Computed values

GGA-PBE predicts that zinc metasilicate (C2/m, No. 12) has a volume of 10 Å³/atom. Experiment gives ZnSiO3 (C2/c) a volume of 11.05 Å³/atom (diffraction).
PET-OMat-S (machine-learned potential) predicts that FePtNi6 intermetallic (Fm-3m, No. 225) has a volume of 12 Å³/atom.
MEAM (force field) predicts that PtCu (R-3m) has a volume of 14 Å³/atom.
GGA-PBEsol predicts that HfSnSiGeO8 (I-4m2) has a volume of 11 Å³/atom.
GGA-PBE predicts that LuSc3Os8 intermetallic (P3m1, No. 156) has a volume of 17 Å³/atom.
GGA-PBEsol predicts that fcc silver has a volume of 17 Å³/atom. Experimentally, it has a volume of 16.87 Å³/atom (diffraction).
GGA-PBE gives ordered Hf0.75Zr0.25N (Imm2, No. 44) a volume of 12 Å³/atom.
PET-OMat-S (machine-learned potential) gives CrB-type zirconium monosilicide a volume of 18 Å³/atom. When it is measured, the volume is 17.49 Å³/atom (diffraction).
rev-vdW-DF2 predicts that Sn3Ge5S3Se5 (Pm, No. 6) has a volume of 24 Å³/atom.
EAM (force field) gives Co2Pd3PtNi2 intermetallic (Amm2, No. 38) a volume of 13 Å³/atom.
GGA-PBEsol predicts that aluminum niobate (Pbcn, No. 60) has a volume of 10 Å³/atom.
EAM (force field) predicts that W2Ag intermetallic (Fmmm, No. 69) has a volume of 17 Å³/atom.
GGA-PBEsol predicts that CdHgSSe (P3m1) has a volume of 27 Å³/atom.
GGA-PBE predicts that ZrTiSi2Ge2 (P2, No. 3) has a volume of 17 Å³/atom.
GGA-PBEsol predicts that TlScF4 (thallium scandium fluoride) (P4/mmm, No. 123) has a volume of 18 Å³/atom.
rev-vdW-DF2 gives Ta2WMo3C3N3 (P31m, No. 157) a volume of 10 Å³/atom.
r²SCAN predicts that ordered AlSb0.5As0.5 (R3m, No. 160) has a volume of 26 Å³/atom.
GGA-PBEsol predicts that KNdTe2 (R-3m) has a volume of 36 Å³/atom. In experiments on it, the volume is 36.97 Å³/atom (diffraction).
GGA-PBEsol gives LaTaN2O (Fmmm) a volume of 13 Å³/atom.
MACE-MPA-0 (machine-learned potential) predicts that TaGa3 (I4/mmm) has a volume of 16 Å³/atom. When it is measured, the volume is 16.05 Å³/atom (diffraction).
r²SCAN gives ZrPtSi2 (zirconium platinum silicide) (Pmn21, No. 31) a volume of 16 Å³/atom.
PET-OMAD-S (machine-learned potential) gives CsKSn4Cl10 (cesium potassium tin chloride) (I422, No. 97) a volume of 28 Å³/atom.
MACE-MPA-0 (machine-learned potential) gives Cs2SnClI5 (I4mm, No. 107) a volume of 47 Å³/atom.
SevenNet-0 (machine-learned potential) gives KAgIn2Se2 (potassium silver indium selenide) (P-3m1, No. 164) a volume of 27 Å³/atom.